rock-salt CaS in Fm-3m, No. 225 by GGA-PBE -> calculated minimum direct band gap 3.183 eV [expt.: smallest direct gap 5.3 eV]
magnesium cadmium telluride MgCdTe2 in P-4m2, No. 115 by LDA -> calculated minimum direct band gap 1.436 eV
Ba2InTaO6 in Fm-3m by HSEsol -> calculated minimum direct band gap 5.806 eV
scandium gold germanide ScAuGe in F-43m, No. 216 by LDA+SOC (remark: doubtful: the gap is so narrow that the bands may be crossed or inverted) -> calculated minimum direct band gap 0.589 eV
GeSiC2 in P-4m2, No. 115 by GW (G0W0 from PBE) -> calculated minimum direct band gap 2.590 eV
calcium fluoride CaF2 in Fm-3m, No. 225, at a pressure of 4 GPa by GGA-PBEsol -> calculated minimum direct band gap 7.730 eV [expt.: CaF2 (fluorite, Fm-3m) at ambient pressure: smallest direct gap 11.7 eV (single crystal, Γ15-Γ1 interband transition, above exciton peak, reflection spectra)]
Ti2Pt2GeSi in P-4m2 by r²SCAN0 -> calculated minimum direct band gap 2.568 eV
wurtzite GaN in P63mc, No. 186 by LDA -> calculated minimum direct band gap 1.888 eV [expt.: band gap 3.39 eV (bulk)]
rock-salt CaSe in Fm-3m, No. 225, (001) biaxial strain, ε = -1% by GGA-PBE -> calculated minimum direct band gap 2.867 eV [expt.: unstrained CaSe (NaCl type, Fm-3m): smallest direct gap 4.9 eV (single crystal, 2 K, direct gap at X point)]
Li2CuSb in F-43m, +2% uniaxial strain along [111], other dimensions held by GW (G0W0 from PBE) -> calculated minimum direct band gap 1.262 eV
B3 AlSb by rSCAN -> calculated minimum direct band gap 2.026 eV [expt.: smallest direct gap 2.22 eV]
zirconium platinum germanide ZrPtGe in F-43m, No. 216, at a pressure of 3 GPa by GW (G0W0 from PBEsol) -> calculated minimum direct band gap 2.435 eV
AlBPSb in P3m1, +2.4% uniaxial strain along [0001] by PBE0 -> calculated minimum direct band gap 2.837 eV
SnZrSe4 in I-4, on the lattice of SnGeSe4 by HSE -> calculated minimum direct band gap 2.122 eV
AlBN2 in P-4m2, No. 115, applied [001]–[100] shear of +4.5% by HSE06@PBE -> calculated minimum direct band gap 4.486 eV
zinc-blende BAs, (001) biaxial strain, ε = +1% by GGA-PBE -> calculated minimum direct band gap 3.091 eV [expt.: unstrained BAs (F-43m): smallest direct gap 4.12 eV (298 K, ellipsometry)]
zinc-blende ZnS by PW91 -> calculated minimum direct band gap 1.971 eV [expt.: band gap 3.6 eV (sphalerite, at Γ)]
potassium scandium oxide KScO2 in R-3m, No. 166 by WC -> calculated minimum direct band gap 4.101 eV
antifluorite Li2Se, uniaxially strained by -1% along [111] by HSE06@PBE -> calculated minimum direct band gap 4.396 eV
cubic BP, at a pressure of 10 GPa by HSE06@PBE -> calculated minimum direct band gap 4.422 eV [expt.: BP (F-43m): smallest direct gap 4.25 eV (film, photo- and electroreflectance)]
KYS2 in R-3m by WC -> calculated minimum direct band gap 2.887 eV
barium magnesium arsenide BaMg2As2 in P-3m1, No. 164, with the lattice vectors of BaMg2Sb2 by PBE0@PBE -> calculated minimum direct band gap 2.061 eV
rhombohedral KO3Nb in R3m, No. 160 by HSE06@PBE -> calculated minimum direct band gap 4.827 eV
rock-salt SrS, (111) biaxial strain, ε = +3% by GGA-PBEsol -> calculated minimum direct band gap 2.737 eV [expt.: unstrained SrS (NaCl structure, Fm-3m): smallest direct gap 4.83 eV (2 K, at X)]
vacancy-ordered double perovskite Rb2SnCl6 by GW (G0W0 from PBE) -> calculated minimum direct band gap 5.077 eV [expt.: optical gap 4.42 eV (powder, diffuse reflectance)]
yttrium platinum antimonide YPtSb in F-43m, No. 216, at a pressure of 0.5 GPa by HSE06@PBE -> calculated minimum direct band gap 0.979 eV [expt.: YPtSb (F-43m) at ambient pressure: band gap 0.16 eV (high-temperature resistivity)]
MgZnO2 in R3m, +1.5% biaxial strain in the (0001) plane by HSE06@PBE -> calculated minimum direct band gap 3.417 eV [expt.: MgZnO2 (alloy, P63mc): band gap 4.5 eV (film)]
cubic K3Bi by HSE -> calculated minimum direct band gap 0.819 eV
β-BeO by HSE06@PBE -> calculated minimum direct band gap 9.164 eV [expt.: BeO (P63mc): band gap 10.5 eV (300 K, average over anisotropy)]
Ga2Se3 in C2/m by LAK -> calculated minimum direct band gap 0.245 eV [expt.: Ga2Se3 (α, sphalerite, F-43m): smallest direct gap 2.1 eV]
InB3N4 in P-43m, No. 215 by HSE -> calculated minimum direct band gap 4.663 eV
2H-CuInO2 in P63/mmc, at 4 GPa by HSE -> calculated minimum direct band gap 2.783 eV